Crystal, Space group, System, Theory, Remark, Result, measured
stannite Cu2CdGeSe4, -, "under biaxial strain of -3.6% in the (001) plane, other dimensions fixed", DFT-LDA, -, ΔE vs. the undeformed cell 31.07 meV per atom; direction-averaged in-plane stress σip (positive for tension) -6.745 GPa, -
HfWN2, P-3m1, -, r²SCAN, -, ρ_calc 14.92 g/cm3; mean distance to the closest neighbouring atom 2.223 Å; a-axis lattice constant 2.928 Å; unit-cell edge length c 5.851 Å; mean distance d_avg of the 6 nearest atoms from the W site 2.211 Å, -
alpha-Bi2SeO5, Aem2, -1.5% (100) biaxial strain, rev-vdW-DF2, -, V/N 15.8 Å³/atom, "unstrained Bi2SeO5 (Aem2): volume = 15.91 Å³/atom (293 K, diffraction)"
Ta5NbN6, Cm, -, GGA-PBEsol, -, a-axis lattice constant 10.36 Å; b lattice parameter 5.793 Å; unit-cell edge length c 5.182 Å; ρ_calc 13.34 g/cm3; mean distance to the closest neighbouring atom 2.074 Å; lattice parameter β (conventional cell) 120.0 °, -
GeSn2N4, P2_1/m, "[100], [010] shear strain component = +3.6%", AM05, -, CBM effective mass 0.14 m₀, -
ZnSnBr6, -, nanosheet, PW91, -, ionization energy 7.22 eV, -
TaN, P6_3/mmc, -, r²SCAN, without LO-TO splitting, ω_max(Γ) 680 1/cm, -
Sr2FeCuO6, Fm-3m, "+2.4% uniaxial strain along [111], other dimensions held", GGA-PBEsol, -, net spin moment 0.36 Bohr magnetons per atom, -
CuCo2CrO4, C2/m, -, DFT-LDA, doubtful: it includes the strain energy of another functional's geometry, heat of formation -1.13 eV/atom, -
1T-HfS2, P-3m1, -, GW (G0W0 from PBE), -, calculated bandgap 1.84 eV, band gap = 1.9 eV
MnI2, -, "nanosheet, uniaxial strain εxx = +2%, x ∥ shortest lattice vector", HSE, -, calculated bandgap 3.48 eV, -
BP, P6_3/mmc, -1% [1-100] uniaxial strain, rev-vdW-DF2, -, V/N 15.7 Å³/atom, unstrained BP (F-43m): volume = 11.77 Å³/atom (diffraction)
Hf2ZrMoO8, Amm2, -, PET-OMat-S (machine-learned potential), -, bulk elastic modulus 175 GPa, -
Ge3Sn3N8, R-3m, -, GGA-PBEsol, -, C13 91.16 GPa; C33 428.6 GPa; C44 115.5 GPa; VRH Poisson's ratio 0.230; estimated Vickers hardness (empirical correlation) 19.62 GPa; vL (polycrystal) 7.261 km s⁻¹, -
Zn2PCl, P3m1, +1% biaxial strain in the (0001) plane, PBE+D3(BJ), -, a-axis lattice constant 3.999 Å; unit-cell edge length c 6.504 Å; ρ_calc 3.635 g/cm3; mean distance to the closest neighbouring atom 2.350 Å; min. Zn–1NN distance 2.257 Å; first-shell Zn bond distance (max.) 2.569 Å, -
MgGeO3, Cm, "[010], [100] shear strain component = +4.5%", GGA-PBE, -, ΔE vs. the undeformed cell 4.842 meV per atom; shear stress component 3.050 GPa, -